We ran GGA-PBEsol on ordered PbZr$_{0.5}$Ti$_{0.5}$O$_3$ in Amm2 and found that its formation energy from the elements is -2.48 eV atom⁻¹.
When CdNi$_2$O$_4$ in Fd$\bar{3}$m is calculated with GGA-PBEsol, the density of states within about 0.4 eV of the Fermi energy is 0.544 states/eV per atom, the spin polarisation near the Fermi level is 69.38 % and the largest atomic spin magnetic moment is 0.723 μB.
When HfZrO4 in P-4m2 (on the lattice of HfTiO4) is calculated with DFT-LDA, the avg. NN distance r$_{NN}$ is 2.039 Å and the mean distance d$_{avg}$ of the 4 nearest atoms from the Zr site is 2.043 Å.
When Co4NiSi10 in C2/m (-2.4% uniaxial strain along [010]) is calculated with r2SCAN meta-GGA, the theoretical band gap E$_g$ is 0.00 eV.
We ran PET-OMat-S (machine-learned potential) on ScVInC in P$\bar{6}$m2 (remark: without LO-TO splitting) and found that its top zone-centre optical mode is 559 cm^-1.
We ran Tersoff (force field) on Ge in I4/mmm and found that its isotropic shear modulus μ (Hill approximation) is 42.10 GPa, its Hill-averaged Young's modulus is 104.8 GPa, its C$_{11}$ is 127.5 GPa, its C$_{12}$ is 43.30 GPa, its C$_{13}$ is 23.06 GPa and its C$_{33}$ is 185.4 GPa. Experimentally, Ge (Fd-3m) has a shear modulus of 56.4 GPa (isotropic-solid value) and a Young's modulus of 128 GPa.
We ran GGA-PBE on gamma-TiAl in P4/mmm (under 6 GPa) and found that its cell volume per atom is 15.4 Å3/atom.
We ran GGA-PBE on tausonite (SrTiO$_3$) ((001) in-plane biaxial strain of +0.5%) and found that its cell volume per atom is 12.3 Å3/atom. Measurements on unstrained SrTiO3 (Pm-3m) find a volume of 11.91 Å³/atom (diffraction).
We ran GGA-PBEsol on a sheet of PbSb2Te4 and found that its EA is 4.35 eV.
We ran DFT-LDA on ordered SnGeSe$_{0.5}$S$_{0.5}$ in P4mm and found that its theoretical band gap E$_g$ is 0.00 eV.
We ran GGA-PBE on Ho2O2S in P-3m1 and found that its largest atomic spin magnetic moment is 3.835 μB. Experimentally, Ho2O2S (P-3m1) has an ordered moment of 7.9 μB (for Ho, 1.5 K).
We ran GGA-PBEsol on Sn4Ge9Si3 in P3m1 (+1.5% uniaxial strain along [0001]) and found that its lattice parameter a is 4.121 Å, its c-axis length is 27.53 Å, its mass density is 4.974 g/cm^3, its avg. NN distance r$_{NN}$ is 2.499 Å, its shortest center-to-vertex distance in the Si coordination polyhedron is 2.424 Å and its first-shell Si bond distance (max.) is 2.562 Å.